GGA-PBE run on AsP4TaO10 (Pc) finished: enthalpy of formation = -1.65 eV atom⁻¹
GGA-PBEsol run on CeB3C3 (R3m), biaxially strained by -1.5% in the (0001) plane finished: εzz (z normal to the (0001) plane) = 1.516 %
MACE-MPA-0 (machine-learned potential) run on HfWSe8 (P422) finished: Voigt–Reuss–Hill shear modulus = 30.07 GPa, polycrystalline Young's modulus (Hill) = 73.24 GPa, single-crystal elastic constant C11 = 94.20 GPa, single-crystal elastic constant C12 = 26.66 GPa, single-crystal elastic constant C13 = 6.63 GPa, single-crystal elastic constant C33 = 120.9 GPa
PET-OMat-S (machine-learned potential) run on TiHf2NbSi4 (Pmmm) finished: enthalpy of formation = -0.43 eV atom⁻¹
SCAN run on SnGeSe2 (Pmc21), on the lattice of SnGeS2 (remark: doubtful: the gap is so narrow that the bands may be inverted) finished: CBM effective mass = 0.16 m_e
r2SCAN+D3(BJ) run on CdI2-type HfTe2 finished: single-crystal elastic constant C13 = 8.44 GPa, single-crystal elastic constant C33 = 32.98 GPa, single-crystal elastic constant C44 = 13.29 GPa, Poisson's ratio (Hill) = 0.190
GGA-PBEsol run on Pd3Ag (I4/mmm) finished: single-crystal elastic constant C13 = 156.3 GPa, single-crystal elastic constant C33 = 219.5 GPa, single-crystal elastic constant C44 = 79.82 GPa, Poisson's ratio (Hill) = 0.371
GGA-PBEsol run on B2 MgAg (Pm-3m) finished: single-crystal elastic constant C44 = 55.70 GPa, Poisson's ratio (Hill) = 0.310, polycrystalline P-wave velocity = 4.300 km s⁻¹, speed of sound (shear waves, polycrystal) = 2.258 km s⁻¹, Debye temperature from elastic constants = 288.4 K; vs experimental value: C44 = 47.55 GPa (beta', single crystal, 300 K)
PET-OMat-S+D3(BJ) (machine-learned potential) run on 3R-CuInO2 finished: min. optical phonon freq. at Γ (imag. as negative) = 124.2 1/cm
rVV10 run on TaN (P-62m) finished: electronic density of states near the Fermi level (within about 0.2 eV) = 0.091 states/eV per atom
GGA-PBEsol run on Cd3Se2Te (P3m1), P3m1 ordering, 17% unlike pairs finished: E_rel (reference: P3m1 ordering, 33% unlike pairs) = -0.976 meV/atom
GGA-PBEsol run on GeSc2SeTe3 (Imm2), +1.5% uniaxial strain along [001] finished: strain energy per atom = 1.535 meV/atom, σ_uniaxial (tensile > 0) = 1.224 GPa
r²SCAN run on Sr2VReO6 (Fm-3m) (remark: doubtful: it includes the strain energy of another functional's geometry) finished: enthalpy of formation = -2.66 eV atom⁻¹
GGA-PBEsol run on NiSe, sheet, both in-plane lattice constants changed by +2% finished: electronic density of states near the Fermi level (within about 0.2 eV) = 1.181 states/eV per atom, strain energy per atom = 2.446 meV/atom, mean normal membrane stress (tension positive) = 0.755 N/m
PBE+D4 run on cubic LaAlO3, biaxially strained by -1% in the (111) plane finished: CBM effective mass = 0.55 m_e
PET-MAD-S 1.6 (machine-learned potential) run on Cs2AgTaS4 (Fddd) finished: atomic volume = 33.0 Å³ per atom; vs experimental value: volume = 32.40 Å³/atom (diffraction)
Stillinger-Weber (force field) run on Cd3SSeTe (P3m1) finished: min. optical phonon freq. at Γ (imag. as negative) = 54.33 1/cm
rSCAN run on B2NAs (Cmm2) finished: computed E_gap = 0.34 eV
PET-OMat-S (machine-learned potential) run on Ta3VO10 (Pm), uniaxial strain ∥ [100]: -1% finished: atomic volume = 13.7 Å³ per atom
GGA-PBEsol run on GaCo6InN2 (P4/mmm) finished: net magnetic moment μ = 0.44 μ_B/atom
GGA-PBE run on hexagonal GaN, [1-100]–[0001] shear strain: +3% finished: strain energy per atom = 2.994 meV/atom, τ_shear = 2.684 GPa
r²SCAN run on InI (Cmcm) finished: bulk elastic modulus = 14 GPa
GFN1-xTB (tight binding) run on GaAl3P2As2 (P3m1) finished: atomic volume = 21.9 Å³ per atom
GGA-PBE run on InGa2AlO6 (R3), ε_biax = +3% in the (0001) plane, all other strains zero finished: CBM effective mass = 0.20 m_e
optB88-vdW run on LaSc (P4/mmm) finished: atomic volume = 30.5 Å³ per atom
PBE+D3(BJ) run on TaW3S4Se4 (P3m1), +1.2% shear strain between [1-100] and [11-20] finished: electronic density of states near the Fermi level (within about 0.4 eV) = 0.194 states/eV per atom, strain energy per atom = 0.696 meV/atom, τ_shear = 0.994 GPa
PET-MAD-S 1.6 (machine-learned potential) run on rock-salt LaSe (Fm-3m) (remark: without LO-TO splitting) finished: highest phonon wavenumber at q = 0 (without LO–TO splitting) = 169 1/cm
GGA-PBE run on HfWTe8 (P422), ε_biax = -2.25% in the (001) plane, all other strains zero finished: computed E_gap = 0.00 eV
PET-OMat-S (machine-learned potential) run on MnCoP (P-62m), biaxially strained by +1.2% in the (0001) plane finished: strain energy per atom = 2.474 meV/atom, mean in-plane stress (negative in compression) = 3.233 GPa
SevenNet-l3i5 (machine-learned potential) run on CuO2 (Fd-3m), biaxially strained by -1% in the (001) plane finished: strain energy per atom = 0.334 meV/atom, mean in-plane stress (negative in compression) = -0.454 GPa
GGA-PBEsol run on RhCo (P-6m2), +1% biaxial strain in the (11-20) plane finished: εzz (z normal to the (11-20) plane) = -0.634 %
GGA-PBE run on Co3AuSi6 (R-3m) finished: net magnetic moment μ = 0.00 μ_B/atom